When SnGeSi2O8 [Pm] is calculated with WC, the computed minimum direct band gap is 2.023 eV.

When tetragonal ordered Ba0.5Sr0.5TiO3 [P4/mmm, no. 123] is calculated with HSE03, the computed minimum direct band gap is 3.144 eV. Experimentally, Ba0.5Sr0.5TiO3 (alloy, Pm-3m) has a smallest direct gap of 3.96 eV (film, optical transmittance).

When monoclinic Al2SiO5 [C2/c, no. 15] is calculated with HSE06@PBE, the computed minimum direct band gap is 7.941 eV. Experiment gives Al2SiO5 (Pnma) a band gap of 9.1 eV (single crystal, XPS valence edge plus core-level electron energy loss onset).

When orthorhombic ZnCaAsI [Pmm2, no. 25] is calculated with LDA (VWN), the computed minimum direct band gap is 1.478 eV.

We ran hybrid DFT (HSE06) on Pb2HfTiO6 [P4mm] and found that its computed minimum direct band gap is 3.222 eV.

When hexagonal AlBNAs [P-6m2, no. 187] (+1% isotropic strain within the (0001) plane) is calculated with PBE+D3, the computed minimum direct band gap is 0.833 eV.

When rutile germanium dioxide (under 2.5 GPa) is calculated with HSE06@PBE, the computed minimum direct band gap is 3.557 eV. Experiment gives GeO2 (rutile, P42/mnm) at ambient pressure a band gap of 4.68 eV.

We ran DFT (PBEsol) on monoclinic ordered Sn1.5Si1.5N4 [C2, no. 5] and found that its computed minimum direct band gap is 1.404 eV.

We ran HSE06@PBE on PbSnSSe [Amm2] (+1.6% uniaxial strain along [100], other dimensions held) and found that its computed minimum direct band gap is 1.131 eV.

When trigonal zirconium silicate [P-3m1, no. 164] is calculated with hybrid DFT (HSE06), the computed minimum direct band gap is 5.342 eV.

When rhombohedral ordered CaSe0.5Te0.5 [R-3m, no. 166] (-3% biaxial strain in (10-10), no Poisson relaxation) is calculated with HSE06@PBE, the computed minimum direct band gap is 3.235 eV.

We ran LAK on monoclinic Sn2HfSiO8 [P2/m, no. 10] (in the unit cell of HfTi2SiO8) and found that its computed minimum direct band gap is 4.052 eV.

We ran hybrid DFT (HSE06) on monoclinic SnZrS4 [P2/m, no. 10] and found that its computed minimum direct band gap is 1.299 eV.

We ran GW (G₀W₀@PBE) on tetragonal ordered ZrGe0.5Si0.5O4 [I-4, no. 82] and found that its computed minimum direct band gap is 5.992 eV.

We ran GW (G₀W₀@LDA) on SnGeO4 [Cmmm] and found that its computed minimum direct band gap is 2.864 eV.

When Tl3SbS3 [R3m] is calculated with HSE06@PBE, the computed minimum direct band gap is 1.775 eV.

When InAlO3 [R32] (+1.5% uniaxial strain along [1-100]) is calculated with DFT (PBEsol), the computed minimum direct band gap is 2.683 eV.

We ran GW (G₀W₀@PBE) on rutile hafnium oxide [P4_2/mnm, no. 136] and found that its computed minimum direct band gap is 5.488 eV. Experimentally, HfO2 (monoclinic, P21/c) has a smallest direct gap of 5.61 eV (powder, 300 K, diffuse reflectance).

When tetragonal SnZrHf2O8 [I-42m, no. 121] is calculated with DFT (PBEsol), the computed minimum direct band gap is 3.837 eV.

When rock salt sodium iodide (+1.6% isotropic strain within the (110) plane) is calculated with GW (G₀W₀@LDA), the computed minimum direct band gap is 5.551 eV. As measured, unstrained NaI (Fm-3m) has a band gap of 5.9 eV (300 K, Tl-activated scintillator).

We ran DFT (PBEsol) on orthorhombic ordered Ta1.5Nb0.5Se8I [F222, no. 22] (uniaxially strained by +2% along [001]) and found that its computed minimum direct band gap is 0.235 eV.

We ran DFT (PBEsol) on AlZr2NbO8 [I-4] (-3% uniaxial strain along [001]) and found that its computed minimum direct band gap is 2.982 eV.

When tetragonal ordered Ga0.875Al0.125P [P-4m2, no. 115] (-1.2% isotropic strain within the (001) plane) is calculated with HSE06@PBE, the computed minimum direct band gap is 2.287 eV.

When monoclinic InSc6YN8 [C2/m, no. 12] is calculated with HSEsol, the computed minimum direct band gap is 1.332 eV.